intermetallic HfAuCuAl in F-43m by r2SCAN+SOC → density of states within about 0.2 eV of the Fermi energy 0.302 states/eV per atom, mean Fermi speed 7.434 10⁵ m/s
cesium strontium phosphide (CsSrP) in R-3m by GGA-PBEsol → density of states within about 0.2 eV of the Fermi energy 0.413 states/eV per atom, modulus of rigidity (Hill average) 7.50 GPa, Young's modulus E in the Hill approximation 20.22 GPa, elastic stiffness coefficient c11 33.63 GPa, elastic stiffness coefficient c12 11.07 GPa, elastic stiffness coefficient c13 17.83 GPa
intermetallic Fe2Pt in Cmmm by vdW-DF2 → density of states within about 0.2 eV of the Fermi energy 1.051 states/eV per atom, spin polarization P close to the Fermi level -62.35 %, maximum atom-resolved spin moment 2.780 μ_B
TiReSeTe3 in P3m1 by r2SCAN+rVV10 → density of states within about 0.2 eV of the Fermi energy 0.464 states/eV per atom, spin polarization P close to the Fermi level 6.14 %
intermetallic Hf3Zn2Ga in P4/mmm by HSE06 hybrid DFT → density of states within about 0.2 eV of the Fermi energy 0.459 states/eV per atom
intermetallic NbTaAl in Imma by vdW-DF-cx → density of states within about 0.2 eV of the Fermi energy 0.740 states/eV per atom
yttrium iron gallium carbide (YFe2Ga2C) in P4/mmm, -3% biaxial strain in the (001) plane by HSE06 hybrid DFT → density of states within about 0.2 eV of the Fermi energy 0.290 states/eV per atom, E_strain 34.66 meV atom⁻¹, average in-plane stress (tensile positive) -14.50 GPa
Sn2Si3C4Ge in P3m1, +0.5% uniaxial strain along [11-20] by r2SCAN meta-GGA → density of states within about 0.2 eV of the Fermi energy 0.089 states/eV per atom, E_strain 0.279 meV atom⁻¹, tension-positive uniaxial stress 1.201 GPa
PbGe2Si5 in R3m by r2SCAN meta-GGA → density of states within about 0.2 eV of the Fermi energy 0.090 states/eV per atom
intermetallic RuIn2 in Fddd, at 3 GPa by DFT-LDA → density of states within about 0.2 eV of the Fermi energy 0.123 states/eV per atom
Cu2Sb-type manganese aluminum germanide, +1% biaxial strain in the (110) plane by r2SCAN meta-GGA → density of states within about 0.2 eV of the Fermi energy 0.340 states/eV per atom, spin polarization P close to the Fermi level 46.88 %, maximum atom-resolved spin moment 2.663 μ_B, E_strain 2.732 meV atom⁻¹, average in-plane stress (tensile positive) 2.672 GPa [experimental value: unstrained MnAlGe (P4/nmm): ordered moment = 1.4 μB (powder, for Mn, neutron diffraction)]
Hf4C3O in Cmmm by BLYP+U → density of states within about 0.2 eV of the Fermi energy 0.235 states/eV per atom
intermetallic V2MoCr in Fm-3m by HSEsol → density of states within about 0.2 eV of the Fermi energy 0.632 states/eV per atom, mean Fermi speed 6.731 10⁵ m/s
IrPtAl4 in C2/m by r2SCAN meta-GGA → density of states within about 0.2 eV of the Fermi energy 0.240 states/eV per atom, ħω_p (directional average) 4.255 eV, ρ0λ averaged over transport directions 20.09 10⁻¹⁶ Ω m²
intermetallic Ca4Ag in I4/m by HSE06 hybrid DFT → density of states within about 0.2 eV of the Fermi energy 0.781 states/eV per atom
intermetallic Ru2PtAl3 in Cmmm by HSE06 hybrid DFT → density of states within about 0.2 eV of the Fermi energy 0.154 states/eV per atom, modulus of rigidity (Hill average) 129.6 GPa, Young's modulus E in the Hill approximation 326.1 GPa, isotropic Poisson ratio (VRH) 0.258, polycrystalline longitudinal sound velocity 6.331 km/s, transverse elastic wave velocity in the polycrystal 3.617 km/s
RbMoSeO6 in P312 by PBEsol+U (remark: doubtful: a missing or small moment may come from starting with too little spin, or none) → density of states within about 0.2 eV of the Fermi energy 0.203 states/eV per atom
cobalt aluminum indium germanide (Co4AlIn2Ge) in Pmmm by PBEsol+SOC → density of states within about 0.2 eV of the Fermi energy 0.529 states/eV per atom, maximum atom-resolved spin moment 0.585 μ_B, highest atom-resolved orbital moment mL in absolute value 0.036 μ_B
scandium titanium boride (ScTiB4) in P6/mmm by r2SCAN+SOC → density of states within about 0.2 eV of the Fermi energy 0.245 states/eV per atom
hafnium niobium tungsten carbide (HfNbW2C4) in Cmmm by HSE03 → density of states within about 0.2 eV of the Fermi energy 0.336 states/eV per atom
intermetallic Ag3TiAl4 in P4/mmm by optB86b-vdW+SOC → density of states within about 0.2 eV of the Fermi energy 0.437 states/eV per atom
ε-Ag3Sn in Pmmn, -0.75% uniaxial strain along [010] by HSE06 hybrid DFT (remark: doubtful) → density of states within about 0.2 eV of the Fermi energy 0.215 states/eV per atom
Sr6AsN in C2/m by GGA-PBEsol → density of states within about 0.2 eV of the Fermi energy 0.824 states/eV per atom
CaRuSn in P4/nmm by LAK → density of states within about 0.2 eV of the Fermi energy 0.346 states/eV per atom